Computed values

PBE predicts that In5P2As3 (Imm2) (-1% biaxial strain in the (010) plane) has a volume of 28 Å³/atom. PBE gives LiMg (P6̄m2) (+1.5% (101̄0) biaxial strain) a volume of 22 Å³/atom. PBEsol predicts that SnGe3Se4 (Cm) has a volume of 23 Å³/atom. MACE-MPA-0 (machine-learned potential) gives Cu2ZnSnS4 (I-42m) (-3% uniaxial strain along [001]) a volume of 20 Å³/atom. Measurements on unstrained Cu2ZnSnS4 (I-4) find a volume of 20.02 Å³/atom (293 K, diffraction). PBE gives In3AuSn (Cm) (-2% uniaxial strain along [010]) a volume of 26 Å³/atom. PET-OMAD-S (machine-learned potential) gives 3C-SiC (F4̄3m) (+1.5% (111) biaxial strain) a volume of 11 Å³/atom. Experimentally, unstrained SiC (F-43m) has a volume of 10.35 Å³/atom (diffraction). PBE+D3 predicts that ordered Sn₀.₁Ge₀.₉ (Imm2) (at 6 GPa) has a volume of 23 Å³/atom. PBE+U gives K₄CdNi₃F₁₂ (R3̄m) a volume of 16 Å³/atom. PET-OMAD-S (machine-learned potential) gives Ag₂CuIn (Pmn2₁) a volume of 16 Å³/atom. rigid-ion Morse (force field) predicts that TiGeO₄ (Cmmm) (at 7.5 GPa) has a volume of 10 Å³/atom. PBE gives SnHf₅N₈ (R3̄m) (-3% (0001) biaxial strain) a volume of 13 Å³/atom. PBE predicts that HgF2 (Fm-3m) has a volume of 15 Å³/atom. Measurements on HgF2 (Fm-3m) find a volume of 14.17 Å³/atom (diffraction). SevenNet-l3i5 (machine-learned potential) predicts that YAuCu₄ (F4̄3m) (+3% (001) biaxial strain) has a volume of 15 Å³/atom. rev-vdW-DF2 predicts that ZrTi₂NbN₄ (P2/m) has a volume of 11 Å³/atom. PBE+U predicts that EuDy₂O₄ (Pnma) has a volume of 15 Å³/atom. SevenNet-0 (machine-learned potential) predicts that Ba2CuTe3 (P-6) has a volume of 48 Å³/atom.